{"compound": "SrMgSe2", "space_group": "R-3m", "system": "ε_biax = -0.75% in the (0001) plane", "method": "PBEsol+D3", "remark": "without LO-TO splitting", "highest zone-center phonon [cm⁻¹]": 269}
{"compound": "CuPt-type In0.5Ga0.5P", "system": "ε_biax = -2.4% in the (10-10) plane", "method": "PBE", "remark": "without LO-TO splitting", "highest zone-center phonon [cm⁻¹]": 358, "experiment": "unstrained In0.5Ga0.5P (alloy, F-43m): highest zone-centre phonon 372 cm⁻¹ (infrared transmission)"}
{"compound": "GaTe", "system": "atomically thin sheet, +3% in-plane uniaxial strain perpendicular to the shortest lattice vector", "method": "r2SCAN", "remark": "without LO-TO splitting", "highest zone-center phonon [cm⁻¹]": 287}
{"compound": "α-CsPbI3", "method": "PBE", "remark": "without LO-TO splitting", "highest zone-center phonon [cm⁻¹]": 62}
{"compound": "LaHg2", "space_group": "P6/mmm", "system": "-3% biaxial strain in the (0001) plane", "method": "r2SCAN", "remark": "without LO-TO splitting", "highest zone-center phonon [cm⁻¹]": 137}
{"compound": "ordered In0.25Ga0.5Al0.25As", "space_group": "P-4m2", "system": "under uniaxial strain of -1.2% in the [100] direction", "method": "GFN1-xTB (tight binding)", "remark": "without LO-TO splitting", "highest zone-center phonon [cm⁻¹]": 334}
{"compound": "MgZr2O5", "space_group": "Cmcm", "method": "SevenNet-0+D3(BJ) (machine-learned potential)", "remark": "without LO-TO splitting", "highest zone-center phonon [cm⁻¹]": 690}
{"compound": "Y2CoAl8", "space_group": "P4/mmm", "method": "PBE", "remark": "without LO-TO splitting", "highest zone-center phonon [cm⁻¹]": 381}